Computed values

Ca5Si2Bi [No. 69]
functional: r2SCAN+SOC
N(E) within ~0.4 eV of EF: 0.297 states/eV per atom

strontium niobium titanium oxide (Sr3NbTi2O9) [No. 164], neutral Ti-on-Sr antisite (Ti_Sr) (site 2 of 2), periodic cell with 30 atoms
functional: HSE06
N(E) within ~0.4 eV of EF: 0.183 states/eV per atom

Mg-La-Ag-Zn compound MgLa4Ag2Zn [No. 12]
functional: HSE06
N(E) within ~0.4 eV of EF: 0.895 states/eV per atom

HfSi2 [C2/c], Ga substituting for Si (next to 4 Hf and 4 Si), 1 in 20
functional: r²SCAN
N(E) within ~0.4 eV of EF: 0.200 states/eV per atom

Ba2Ga3Si [Fmmm], neutral Ga vacancy (site 1 of 2), 24-atom cell
functional: vdW-DF
N(E) within ~0.4 eV of EF: 0.555 states/eV per atom

lanthanum palladium gold germanide (La2PdAu3Ge4) [No. 115], Ga on the Ge site (Ga_Ge) (site 2 of 3), 1 in every 16 substituted
functional: PBEsol
N(E) within ~0.4 eV of EF: 0.437 states/eV per atom

SrY4Pt4 [C2/m]
functional: r²SCAN
N(E) within ~0.4 eV of EF: 0.663 states/eV per atom

Y5Si3 [Fmmm], Ge substituting for Si (10-fold site), 1 in 12
functional: HSE06
N(E) within ~0.4 eV of EF: 0.783 states/eV per atom

gamma-TiAl, Hf on the Ti site (Hf_Ti), 1 in every 16 substituted
functional: HSE06
N(E) within ~0.4 eV of EF: 0.601 states/eV per atom

Fe-Pt-Ni compound Fe5Pt4Ni4 [No. 2], Mo on the Fe site (Mo_Fe) (next to 4 Fe, 3 Ni and 5 Pt), 1 in every 10 substituted
functional: PBEsol
remark: doubtful
N(E) within ~0.4 eV of EF: 1.099 states/eV per atom
spin polarisation of the electronic states near the Fermi level: -36.84 %
total magnetic moment per cell: 29.5 μ_B
largest atomic spin magnetic moment: 2.818 μ_B

SrCuIn3 [I4mm]
functional: vdW-DF-C09
N(E) within ~0.4 eV of EF: 0.388 states/eV per atom

Mg-Sc-Pd compound Mg2Sc3Pd3 [No. 193], Zr on the Sc site (Zr_Sc), 1 in every 12 substituted
functional: HSE06
N(E) within ~0.4 eV of EF: 0.591 states/eV per atom

iridium nickel indium carbide (Ir2Ni4In2C) [No. 123], neutral C vacancy (V_C), periodic cell with 36 atoms
functional: HSE06
N(E) within ~0.4 eV of EF: 0.359 states/eV per atom

Ta-Co-Al compound TaCo2Al [No. 225]
functional: r²SCAN
N(E) within ~0.4 eV of EF: 0.209 states/eV per atom
spin polarisation of the electronic states near the Fermi level: 97.53 %
largest atomic spin magnetic moment: 1.171 μ_B
measured: ordered moment = 0.75 μB (for Co)

YRh2PdGa4 [R-3m]
functional: r2SCAN+D3(BJ)
N(E) within ~0.4 eV of EF: 0.395 states/eV per atom

Ru-Al-Ga compound Ru12AlGa2 [No. 87]
functional: LDA
N(E) within ~0.4 eV of EF: 1.186 states/eV per atom